DFT (PBEsol) predicts that Sc3Ag2Al (P-3m1) has a lowest ω_opt(Γ) (< 0 if imaginary) of 59.12 1/cm, a 300 K lattice-scattering resistivity in the basal plane of 42.99 μΩ·cm, a 300 K lattice-scattering resistivity along c of 75.54 μΩ·cm, a λ of 0.407 and an electron MFP at 300 K of 3.474 nm.

vdW-DF gives Na₂LaTlI₆ (R3) (at 1 GPa) an atomic volume of 43.3 Å³/atom.

SevenNet-0 (machine-learned potential) predicts that SrSbAsO₆ (P312) has a shear modulus (VRH average) of 46.40 GPa, a Hill-averaged Young's modulus of 120.2 GPa, a C11 of 218.4 GPa, a C12 of 96.60 GPa, a C13 of 51.38 GPa and a C33 of 111.5 GPa.

optB86b-vdW gives TiNb3S5Se3 (P3m1) a calculated band gap Eg of 0.00 eV.

PET-OMat-S (machine-learned potential) gives ZnZr₃Ti₂ (P4/mmm) (remark: without LO-TO splitting) a highest phonon wavenumber at q = 0 (without LO–TO splitting) of 207 1/cm.

SevenNet-l3i5 (machine-learned potential) predicts that MgLa2GeO6 (R-3) has an atomic volume of 12.1 Å³/atom.

PET-OMat-S+D3(BJ) (machine-learned potential) predicts that AuAlTe₂ (R-3m) has a shear modulus (VRH average) of 11.60 GPa, a Hill-averaged Young's modulus of 32.28 GPa, a C11 of 63.64 GPa, a C12 of 23.18 GPa, a C13 of 31.11 GPa and a C33 of 205.0 GPa.

WC predicts that CaZn2GaAl (F222) has an atomic volume of 18.7 Å³/atom.

PET-MAD-S 1.6 (machine-learned potential) gives NbRu5Al4 (P4/mmm) a C44 of 102.3 GPa, a ν (Hill average) of 0.273, a longitudinal sound velocity vl (polycrystalline) of 6.412 km/s, a polycrystalline shear wave velocity of 3.584 km/s and an elastic Debye temperature θD of 494.4 K.

DFT (PBEsol) predicts that CsIF6 (R-3) (-2% biaxial strain in the (10-10) plane) has an atomic volume of 19.0 Å³/atom.

DSH predicts that TiSiC₂ (P3m1) (at 3 GPa) has a calculated direct gap Eg,dir of 1.909 eV.

r2SCAN-L gives Sn₃Se₄Te₂ (P-3m1) (+1.6% uniaxial strain along [11-20], other dimensions held) a DOS near EF (about ±0.2 eV) of 0.140 states/eV per atom.

DFT (r2SCAN) predicts that BaSrLaRuO₆ (R3) (+3% uniaxial strain along [11-20], other dimensions held) (remark: not the ground state) has a magnetic moment of 0.30 μ_B/atom.

In the lab, NaBr (Fm-3m) shows a band gap of 7.1 eV. hybrid DFT (HSE06) predicts that rock salt sodium bromide has a calculated band gap Eg of 5.30 eV.

DFT (r2SCAN) predicts that GeSi₉ (Imm2) has a direction-averaged hole mass mh (harmonic mean) of 0.210 m₀, a shear modulus (VRH average) of 68.20 GPa, a Hill-averaged Young's modulus of 165.1 GPa, a ν (Hill average) of 0.210 and a Vickers hardness HV from an empirical formula of 10.30 GPa.

DFT (PBEsol) predicts that Y₂NiGa (P4/mmm) (remark: without LO-TO splitting) has a highest phonon wavenumber at q = 0 (without LO–TO splitting) of 176 1/cm.

DFT (PBEsol) predicts that ScZn2SbSO5 (P1) has a longitudinal sound velocity vl (polycrystalline) of 6.516 km/s, a polycrystalline shear wave velocity of 3.383 km/s and an elastic Debye temperature θD of 487.2 K.

DFT (r2SCAN) predicts that La₂PtPdP₂ (P-6m2) (remark: without LO-TO splitting) has a highest phonon wavenumber at q = 0 (without LO–TO splitting) of 273 1/cm.

PET-MAD-S 1.6 (machine-learned potential) predicts that TaGeSe₂ (P-6m2) (remark: without LO-TO splitting) has a highest phonon wavenumber at q = 0 (without LO–TO splitting) of 268 1/cm.

vdW-DF-cx gives Ti₂FeB₆ (R-3m) a magnetic moment of 0.30 μ_B/atom.

hybrid DFT (HSE06) predicts that Ti3ReNi2 (P4/mmm) has a ΔHf of -0.41 eV atom⁻¹.

DFT (r2SCAN) gives Ba₄PI₄Br (C2/m) a direction-averaged hole mass mh (harmonic mean) of 1.154 m₀ and a highest Gamma-point phonon wavenumber of the calculated cell of 197.2 1/cm.

DFT (PBEsol) gives La₃O₄Cl (P4/mmm) (remark: doubtful: the cell is unstable against strain in DFT) a C11 of 148.8 GPa, a C12 of 48.14 GPa, a C13 of 18.62 GPa, a C33 of 68.95 GPa and a C44 of -8.84 GPa.

PET-OMat-S (machine-learned potential) predicts that Fe₆Al₃VSi₂ (Cmmm) (+1.6% uniaxial strain along [001], other dimensions held) has a strain energy per atom of 3.062 meV per atom and a uniaxial stress (tension positive) of 5.357 GPa.